[r²SCAN+rVV10] Cs2GeS4 in C2/m: volume = 31.7 Å³/atom; vs lab value: volume 32.09 Å³/atom (293 K, diffraction)
[r2SCAN] KZrS2F in P21/m, #11: volume = 23.3 Å³/atom
[r2SCAN] Na6TlF12 in R-3, #148: volume = 14.2 Å³/atom
[r2SCAN] Ta2NbAu in P4/mmm, #123: volume = 17.8 Å³/atom
[r2SCAN] LaPdAl2 in Cmcm: volume = 21.5 Å³/atom
[r2SCAN] AgAu8Zn6 in R-3, #148: volume = 17.3 Å³/atom
[r²SCAN+U+rVV10] CeMnI6 in P-31m, #162: volume = 40.8 Å³/atom
[r²SCAN+rVV10] Tl2S3 in Cmc21: volume = 26.0 Å³/atom
[r2SCAN] Au14ZnGa in Cmmm, #65: volume = 17.2 Å³/atom
[r²SCAN+rVV10] C15H14O3 in Pc, #7: volume = 8.8 Å³/atom
[r2SCAN] AlSiAs3 in Pnma, #62: volume = 20.4 Å³/atom
[r2SCAN] V6GaAs in Pm-3, #200: volume = 13.2 Å³/atom
[r²SCAN+U+rVV10] TlCrBr4 in C2/c, #15: volume = 30.8 Å³/atom
[r2SCAN] Ba2RuCuGa6 in R-3m, #166: volume = 22.0 Å³/atom
[r2SCAN] SrPd4P2 in P42/mnm, #136: volume = 16.8 Å³/atom
[r²SCAN+rVV10] Na2CrPa2Se6 in P-1, #2: volume = 27.0 Å³/atom
[r²SCAN+rVV10] Li3Ce3HfSe8 in R-3m: volume = 25.6 Å³/atom
[r²SCAN+rVV10] Ca2GeS4 in Fddd: volume = 24.7 Å³/atom
[r2SCAN] La6Ga2Al in Immm, #71: volume = 31.9 Å³/atom
[r2SCAN] Sr2Ag4In3Al in P-4m2, #115: volume = 24.5 Å³/atom
[r2SCAN] Mg2PuN3 in Pnma, #62: volume = 11.9 Å³/atom
[r²SCAN+U] magnesium manganese silicate in Pnma, #62: volume = 11.1 Å³/atom
[r2SCAN] SrRu2Ge2 in Fddd, #70: volume = 20.5 Å³/atom
[r2SCAN] YZr7 in Fm-3m, #225: volume = 24.1 Å³/atom
[r2SCAN] TiCoPdGa in F-43m, #216: volume = 13.9 Å³/atom
[r2SCAN] FePt5Ga2 in Cmmm: volume = 14.7 Å³/atom
[r2SCAN] BaYF6 in P-1, #2: volume = 15.1 Å³/atom
[r²SCAN+U] dibarium ferrite in P4/mmm, #123: volume = 14.3 Å³/atom
[r2SCAN] Ni7Sn3 in C2/m: volume = 13.2 Å³/atom
[r2SCAN] Ca3MgZn in Pm-3m, #221: volume = 30.7 Å³/atom
[r2SCAN] YRhSi in Pnma: volume = 18.0 Å³/atom
[r2SCAN] In2SnGeP4 in Fmm2: volume = 24.1 Å³/atom